DFT results

compound  symmetry  system  functional  remark  result  measured
WIr₅Al₄  P4/mmm  -  r²SCAN  -  density of states within about 0.2 eV of the Fermi energy 0.258 states/eV per atom  -
Ir2CuZn  P4mm  -  r²SCAN+rVV10  -  density of states within about 0.2 eV of the Fermi energy 0.681 states/eV per atom; mean magnitude of the group velocity on the Fermi surface 3.807 10⁵ m/s  -
A15 V₃Si  -  +1.6% uniaxial deformation along [111]  rev-vdW-DF2  -  density of states within about 0.2 eV of the Fermi energy 1.537 states/eV per atom; E_strain 1.018 meV/atom; stress along the uniaxial loading direction (positive for tension) 2.376 GPa  -
Sc₄Al₂CN  P3̄m1  in the Sc₄Ga₂CN lattice  GGA-PBEsol  -  density of states within about 0.2 eV of the Fermi energy 0.619 states/eV per atom  -
YZrGe  P4/nmm  -  HISS+SOC  -  density of states within about 0.2 eV of the Fermi energy 0.452 states/eV per atom  -
Y₃Ir₂Au  P4/mmm  -  BLYP  -  density of states within about 0.2 eV of the Fermi energy 0.658 states/eV per atom  -
ZrPd₃Au₂  Cmmm  -  GGA-PBEsol  -  density of states within about 0.2 eV of the Fermi energy 0.358 states/eV per atom  -
TaAu  Cmme  -  DFT-LDA  -  density of states within about 0.2 eV of the Fermi energy 0.685 states/eV per atom; mean magnitude of the group velocity on the Fermi surface 4.901 10⁵ m/s  -
Zr₂CdZn₆  P6/mmm  -  SG4  -  density of states within about 0.2 eV of the Fermi energy 0.556 states/eV per atom  -
CoSc₃N  Pm3̄m  -  SCAN  -  density of states within about 0.2 eV of the Fermi energy 0.945 states/eV per atom; spin polarisation near the Fermi level 33.98 %; maximum atom-resolved spin moment 1.837 Bohr magnetons  -
TaNbV₃  Cm  at a pressure of 12 GPa  MS0  -  density of states within about 0.2 eV of the Fermi energy 1.369 states/eV per atom  -
VMoN  P31m  -  r²SCAN  -  density of states within about 0.2 eV of the Fermi energy 0.748 states/eV per atom  -
HfNbRuZn  I4/mmm  shear strain of +2.25% between the [001] and [110] directions  r²SCAN+SOC  -  density of states within about 0.2 eV of the Fermi energy 0.694 states/eV per atom; E_strain 1.593 meV/atom; σ_shear 1.413 GPa  -
AlCu  P6/mmm  uniaxial ε_[11̄00] = +2.4%, ε⊥ = 0  r²SCAN  -  density of states within about 0.2 eV of the Fermi energy 0.290 states/eV per atom; stress along the uniaxial loading direction (positive for tension) 4.557 GPa  -
Nb₂Co  I4/mcm  -3% biaxial strain parallel to (110)  HSE  -  density of states within about 0.2 eV of the Fermi energy 0.584 states/eV per atom; E_strain 19.23 meV/atom; ⟨σ∥⟩ (tension positive) -7.417 GPa  -
MgYScPt₂  I4̄m2  +1.5% biaxial strain parallel to (001), zero out-of-plane strain  GGA-PBEsol  -  density of states within about 0.2 eV of the Fermi energy 0.721 states/eV per atom; E_strain 5.810 meV/atom; ⟨σ∥⟩ (tension positive) 2.915 GPa  -
Sn₂S₂SeTe  P3m1  in the Zr₂S₂SeTe lattice  rVV10  -  density of states within about 0.2 eV of the Fermi energy 0.351 states/eV per atom  -
Co2HfSi2  I4/mmm  +3.6% shear strain between [100] and [001]  LDA (VWN)  -  density of states within about 0.2 eV of the Fermi energy 0.524 states/eV per atom  -
Ti₃Cu  Pm3̄n  -  N12  -  density of states within about 0.2 eV of the Fermi energy 1.383 states/eV per atom; VRH shear modulus G 46.95 GPa; isotropic Young's modulus in the Voigt–Reuss–Hill (VRH) scheme 124.7 GPa; C11 205.8 GPa; C12 77.87 GPa; C44 38.10 GPa  -
Mn₃Pt  Pm3̄m  -  rMS-RPBEl  -  density of states within about 0.2 eV of the Fermi energy 1.013 states/eV per atom; mean magnitude of the group velocity on the Fermi surface 3.742 10⁵ m/s; spin polarisation near the Fermi level 6.29 %; maximum atom-resolved spin moment 1.079 Bohr magnetons  ordered moment 3 μB (for Mn, give or take 0.3, at 77 K, by neutron diffraction, on a powder)
Sc2TiN3  I4/mmm  -  DFT-LDA  -  density of states within about 0.2 eV of the Fermi energy 0.224 states/eV per atom  -
Hf2Zr3Zn  P4/mmm  -  HSE12s+SOC  -  density of states within about 0.2 eV of the Fermi energy 1.014 states/eV per atom  -
PdSb₂  Pnnm  -1.2% uniaxial deformation along [010]  r²SCAN  -  density of states within about 0.2 eV of the Fermi energy 0.352 states/eV per atom; E_strain 1.419 meV/atom; stress along the uniaxial loading direction (positive for tension) -1.753 GPa  -
Au₂HgTe₂  Pmmn  -  r²SCAN  doubtful  density of states within about 0.2 eV of the Fermi energy 0.403 states/eV per atom  -
Si₃C  P6₃mc  -  GGA-PBEsol  -  density of states within about 0.2 eV of the Fermi energy 0.186 states/eV per atom  -
YNi₄Sn  Cmmm  -  MS1  -  density of states within about 0.2 eV of the Fermi energy 0.727 states/eV per atom  -
BaSrZrNbO₆  F4̄3m  -  GGA-PBEsol  -  density of states within about 0.2 eV of the Fermi energy 0.204 states/eV per atom  -
TiWN  Imma  -  GGA-PBEsol  -  density of states within about 0.2 eV of the Fermi energy 0.512 states/eV per atom; VRH shear modulus G 131.0 GPa; isotropic Young's modulus in the Voigt–Reuss–Hill (VRH) scheme 338.8 GPa; direction-averaged Drude plasma frequency 4.163 eV; ⟨ρλ⟩ (orientational average) 12.13 10⁻¹⁶ Ω m²; ν_VRH 0.293  -
CoAl₃  P4/mmm  in the TiAl₃ lattice  HSE  -  density of states within about 0.2 eV of the Fermi energy 0.269 states/eV per atom; mean magnitude of the group velocity on the Fermi surface 9.313 10⁵ m/s  -
MoPt2-type VPt2  Immm  -  r²SCAN  -  density of states within about 0.2 eV of the Fermi energy 0.648 states/eV per atom; mean magnitude of the group velocity on the Fermi surface 4.922 10⁵ m/s  -
La2MnCoSi6  Amm2  -1.5% biaxial strain in the (001) plane  HSE  -  density of states within about 0.2 eV of the Fermi energy 0.265 states/eV per atom; E_strain 5.593 meV/atom; ⟨σ∥⟩ (tension positive) -3.575 GPa  -
GaAlNAs  P222₁  -2% biaxial strain parallel to (010)  HSE  doubtful: the average over energy may be far from the value at the Fermi level itself, and can even change the other way  density of states within about 0.2 eV of the Fermi energy 0.092 states/eV per atom  -